DFT (PBE) run on Sc4O3Se2S (C2, no. 5) finished: ρ_calc = 4.088 g cm⁻³, mean nearest-neighbor separation = 2.270 Å, cell length a = 10.20 Å, lattice parameter b = 5.978 Å, unit cell dimension c = 6.475 Å, lattice parameter β (conventional cell) = 120.7 deg
DFT (PBEsol) run on MoPt2Si3 (Pmc21), Al substituting for Si (next to 1 Mo, 5 Pt and 2 Si), 1 in 12 finished: substitution energy E_sub = -0.2 eV
rev-vdW-DF2 run on GeSb2Se2Te2 (R3m) finished: atomic volume = 29 A^3/atom
DFT (PBE) run on ordered Sn0.5Si0.5O2(100) slab (P-42_1m, no. 113), 6.8 Å film finished: ionization potential (IP) = 7.7 eV
DFT (PBEsol) run on Pt2Pd3 (Immm), (001) surface, 13.9 Å film finished: calculated E_g = 0.0 eV
DFT (PBE) run on rock salt lead telluride finished: atomic volume = 35 A^3/atom [observed: volume = 33.36 Å³/atom (120 K, diffraction)]
PET-OMAD-S+D3(BJ) (machine-learned potential) run on MoSeTe (R3m, no. 160), 2D sheet, 1 layer finished: energy of cleavage = 1.0 J/m2
r2SCAN meta-GGA run on L12 HfAl3 (Pm-3m), (111) surface, 7.0 Å film finished: work function = 4.5 eV
DFT (PBEsol) run on rutile molybdenum dioxide (P4_2/mnm, no. 136) finished: magnetic moment = 0.6 μ_B/atom
PET-OMat-S (machine-learned potential) run on Sc2NiAl3 (P-3m1, no. 164) (remark: doubtful: the cell and its end members may not have kept one structure) finished: excess enthalpy over a mechanical mixture of Pm-3m ScAl and Pm-3m NiAl = 143.2 meV atom⁻¹
HSE06@PBE run on orthorhombic-I HfO2 (Pbca), (001) surface, 5.0 Å film finished: calculated lowest direct bandgap = 5.017 eV [observed: bulk HfO2 (phase not stated): smallest direct gap = 5.9 eV]
DFT (PBE) run on Sb (antimony), (10-11)-cut slab, about 11 Å thick, with As for the outermost Sb finished: mean nearest-neighbor separation = 2.854 Å, vertical distance between the top and bottom atoms = 8.522 Å